DFT results

Nb₃VS₁₀ [Pm]
functional: HSE06+D3(BJ)
calculated bandgap: 0.88 eV

MgZn₃Te₄ [Pm]
functional: hybrid DFT (HSE06)
calculated bandgap: 2.26 eV
measured: MgZn3Te4 (alloy, F-43m): band gap 2.4 eV (UV-vis-NIR transmittance)

AlN [Fm-3m], -3.6% biaxial strain in the (001) plane, other dimensions held
functional: DFT-PBEsol
calculated bandgap: 4.74 eV
measured: unstrained AlN (wurtzite, P63mc): band gap 6.23 eV

Sb₄TeSe₅ [Cm]
functional: DFT (LDA)
calculated bandgap: 0.45 eV

BaMgB₂O₅ [C2], +0.5% biaxial strain in the (100) plane
functional: r²SCAN+D3(BJ)
calculated bandgap: 5.10 eV

Mg₃CdTe₄ [P-43m], -1.5% uniaxial strain along [111], other dimensions held
functional: hybrid DFT (HSE06)
calculated bandgap: 2.69 eV
measured: Mg3CdTe4 (alloy, F-43m): band gap 2.8 eV (film)

LiSi2P3 [Imm2], +0.75% shear strain between [001] and [100]
functional: SOGGA11-X
calculated bandgap: 2.62 eV

Ge₅C [P3m1]
functional: DFT (LDA)
calculated bandgap: 0.00 eV

In₃GaN₂As₂ [Cm]
functional: hybrid DFT (HSE06)
calculated bandgap: 0.00 eV

Cu₄Zn₂Sn₂SeS₇ [Pm]
functional: PBEsol+D3(BJ)
calculated bandgap: 0.00 eV

BaLaAg₂Sb₂ [P-3m1]
functional: DFT (LDA)
calculated bandgap: 0.00 eV

Tl2O6BrCl [R3m]
functional: DD-RSH-CAM
calculated bandgap: 6.80 eV

Cd₂Zn₃Te₅ [I-4m2], +3.6% shear strain between [100] and [001]
functional: hybrid DFT (HSE06)
calculated bandgap: 1.72 eV
measured: Cd0.4Zn0.6Te (alloy, zincblende, F-43m): optical gap 1.7 eV (film, direct, thermally evaporated, annealed at 400 C in Ar, UV-VIS-NIR spectroscopy)

FrLiZnPo₂ [I-4m2]
functional: r²SCAN+rVV10
calculated bandgap: 0.99 eV

Cu2Ga2SeTe3 [C2]
functional: revPBE0+SOC
calculated bandgap: 1.73 eV

CuAgCl2 [P-4m2]
functional: B3PW91
calculated bandgap: 2.32 eV

MgZr₂Si [P4/mmm]
functional: hybrid DFT (HSE06)
calculated bandgap: 0.00 eV

BaSrLaTaO6 [Cm]
functional: DD-PBE0
calculated bandgap: 5.83 eV

BiSBr [P21/m], +1.6% biaxial strain in the (100) plane
functional: GW (G0W0@PBE)
calculated bandgap: 2.23 eV
measured: unstrained BiSBr (Pnma): optical gap 1.96 eV (optical absorption)

TaMoSi [Fmmm]
functional: hybrid DFT (HSE06)
calculated bandgap: 0.00 eV

Pd₂Al [C2/m]
functional: hybrid DFT (HSE06)
calculated bandgap: 0.00 eV

VCo3 [Pm-3m]
functional: DFT (r2SCAN)
calculated bandgap: 0.00 eV

Ca2SF2 [P-3m1], +3% shear strain between [0001] and [1-100]
functional: HSEsol
calculated bandgap: 4.64 eV

PtSi₃C₃Sn [Pm]
functional: hybrid DFT (HSE06)
calculated bandgap: 0.00 eV